monoclinic CsLiO4W (Cc) / r2SCAN / effective mass of holes at 9° to the c-axis: 5.8 mₑ / hole effective mass at 9° from the normal to the bc plane: 7.2 mₑ / hole effective mass along the b axis: 7.3 mₑ
orthorhombic AlFeNb (Amm2) / r2SCAN / formation energy from the elements: -0.3 eV/atom
monoclinic CuF6K2Rb (P2_1/c) / r2SCAN / mean Bader charge on rubidium atoms: 0.91 e / mean Bader charge on potassium atoms: 0.90 e / mean Bader charge on copper atoms: 1.75 e / mean Bader charge on fluorine atoms: -0.74 e
tetragonal AgLa2Zr (P4/mmm) / r2SCAN / electric field gradient (EFG) Vzz at lanthanum nuclei: -9.77 ×10²¹ V/m² / La quadrupolar asymmetry parameter ηQ: 0.00 / size of the La NMR quadrupolar coupling CQ: 48.7 MHz / maximum lanthanum nuclear quadrupole resonance (NQR) frequency: 10.4 MHz / electric field gradient (EFG) Vzz at zirconium nuclei: 6.76 ×10²¹ V/m² / Zr quadrupolar asymmetry parameter ηQ: 0.00
monoclinic CdF6MgNa2 (P2_1/c) / r2SCAN shifted to the HSE06 gap / direct optical absorption onset E_onset at 1 μm⁻¹: 7.57 eV / calculated absorption onset relative to the band gap: 0.49 eV / direct optical absorption onset E_onset at 10 μm⁻¹: 7.96 eV / optical absorption coefficient for vertical transitions at a wavelength of 589 nm: 0.00 per μm / maximum theoretical PV efficiency for a 0.5-micrometer-thick absorber (direct absorption only): 0.0 %
BaMg4In (Cmcm) / r2SCAN / PDOS(EF) of barium 5d orbitals per eV per atom of Ba: 1.16 / PDOS(EF) of indium 5s orbitals per eV per atom of In: 0.024 / PDOS(EF) of indium 5p orbitals per eV per atom of In: 0.65
tetragonal AuBa2NRu (P4/mmm) / r2SCAN+rVV10 / avg. Bader vol. (Ba): 25.4 Å3 / avg. Bader vol. (Ru): 25.4 Å3 / avg. Bader vol. (Au): 33.7 Å3 / avg. Bader vol. (N): 12.9 Å3
monoclinic Au12In5Si2 (C2/m) / r2SCAN / electric field gradient (EFG) Vzz at silicon nuclei: 0.64 ×10²¹ V/m² / Si quadrupolar asymmetry parameter ηQ: 0.68
ScInSeS (R3m) / r2SCAN / size of the S NMR quadrupolar coupling CQ: 1.74 MHz / maximum sulfur nuclear quadrupole resonance (NQR) frequency: 0.871 MHz
orthorhombic Au4La3Zn2 (Amm2) / r2SCAN (remark: metallic, and in good metals electrons carry most of the heat) / bulk modulus divided by modulus of rigidity: 3.41 / longitudinal elastic wave velocity (vl): 3.23 km s⁻¹ / sound velocity vT (shear mode): 1.48 km s⁻¹ / mean sound speed: 1.67 km s⁻¹ / Debye characteristic temperature: 174 K / κph,min: 0.42 W/(m K)
monoclinic EuKPSe4 (P2_1/m) / r2SCAN+rVV10 / bulk modulus divided by modulus of rigidity: 2.32 / longitudinal elastic wave velocity (vl): 2.74 km s⁻¹ / sound velocity vT (shear mode): 1.44 km s⁻¹ / mean sound speed: 1.61 km s⁻¹ / Debye characteristic temperature: 157 K / κph,min: 0.34 W/(m K)
La2Co3CuGe4 (P-4m2) / r2SCAN / resistivity–mean free path product along the worst axis: 43.2 ×10⁻¹⁶ Ω m²
cubic KO6Os2 (Fd-3m) / r2SCAN / electric field gradient (EFG) Vzz at potassium nuclei: -0.88 ×10²¹ V/m² / K quadrupolar asymmetry parameter ηQ: 0.97 / size of the K NMR quadrupolar coupling CQ: 1.29 MHz / maximum potassium nuclear quadrupole resonance (NQR) frequency: 0.737 MHz / electric field gradient (EFG) Vzz at oxygen nuclei: 7.17 ×10²¹ V/m² / O quadrupolar asymmetry parameter ηQ: 0.28
orthorhombic BFe (Cmcm) / r2SCAN / Curie transition temperature: 850 K / magnetic ordering temperature in the mean-field approximation: 1160 K / Curie–Weiss temperature: 1160 K / width of the magnon spectrum: 568 meV; vs observed: BFe (Pnma): Curie temperature = 590 K (on an arc-melted and annealed sample), Curie-Weiss temperature = 625 K
monoclinic Cl6HoNa3 (P2_1/c) / r2SCAN+rVV10 / bulk modulus divided by modulus of rigidity: 2.08 / longitudinal elastic wave velocity (vl): 3.68 km s⁻¹ / sound velocity vT (shear mode): 1.99 km s⁻¹ / mean sound speed: 2.22 km s⁻¹ / Debye characteristic temperature: 229 K / κph,min: 0.51 W/(m K)
monoclinic C4HBr2NO2 (P2_1/c) / r2SCAN+rVV10 / electric field gradient (EFG) Vzz at hydrogen nuclei: 3.00 ×10²¹ V/m² / H quadrupolar asymmetry parameter ηQ: 0.16 / size of the H NMR quadrupolar coupling CQ: 0.208 MHz / maximum hydrogen nuclear quadrupole resonance (NQR) frequency: 0.164 MHz / electric field gradient (EFG) Vzz at nitrogen nuclei: -6.75 ×10²¹ V/m² / N quadrupolar asymmetry parameter ηQ: 0.22